alpha-K2CO3 by HSE06@PBE => calculated lowest direct band-gap energy E_dir 5.309 eV
CdPbSSe (space group P3m1) by PET-OMAD-S+D3(BJ) (machine-learned potential) => formation energy from the elements -0.39 eV atom⁻¹
HfTiO4 (space group P-4m2), at 6 GPa by LDA (remark: doubtful) => me* 0.92 m_e
SnWO5 (space group Pm), (010) plane strained biaxially by +1.5% by r²SCAN (remark: doubtful) => hole conductivity effective mass (directional harmonic mean) 2.013 m_e
HfNiSi4 (space group R-3m) by PET-OMat-S (machine-learned potential) (remark: without LO-TO splitting) => highest-frequency Γ mode without LO–TO splitting 394 cm⁻¹
ScTi6W (space group P-6m2) by GGA-PBE => formation energy from the elements 0.11 eV atom⁻¹
ZrTiO4 (space group I-4m2), [110] axis strained uniaxially by -0.5% by GGA-PBEsol (remark: without LO-TO splitting) => highest-frequency Γ mode without LO–TO splitting 663 cm⁻¹ [expt.: unstrained ZrTiO4 (alloy, Pbcn): highest zone-centre phonon 799 cm⁻¹ (Raman spectroscopy)]
Ta2O5 (space group Pbam), (010) plane strained biaxially by +2.4% by LDA => strain energy 2.510 meV/atom, half-trace of the in-plane stress tensor (compression negative) 1.222 GPa
RuCoNi2Si8 (space group R3m) by GFN1-xTB (tight binding) => V/N 14.9 Å3/atom
MnFeAs (space group P4/nmm), (001) plane strained biaxially by +1% by GGA-PBE => net magnetic moment μ 0.00 Bohr magnetons per atom
HfSn3S8 (space group R-3m) by GGA-PBE => V/N 24.3 Å3/atom
Li4AgCl5 (space group I4/mmm) by GGA-PBEsol (remark: doubtful: it includes the strain energy of another functional's geometry) => formation energy from the elements -1.58 eV atom⁻¹
Al2PAs (space group R3m), (11-20) plane strained biaxially by -3.6% by GGA-PBEsol => V/N 20.7 Å3/atom
LaBiFe2O6 (space group R32), at 7.5 GPa by GGA-PBEsol => a-axis length 5.387 angstrom, lattice parameter c 12.84 angstrom, volumetric mass density 8.582 g cm⁻³, mean NN distance 2.006 angstrom
Zr2In3Al3 (space group P-4m2), [001] axis strained uniaxially by +3% by PET-OMAD-S (machine-learned potential) => V/N 19.4 Å3/atom
PtCuAl2 (space group P4mm) by r²SCAN => formation energy from the elements -0.39 eV atom⁻¹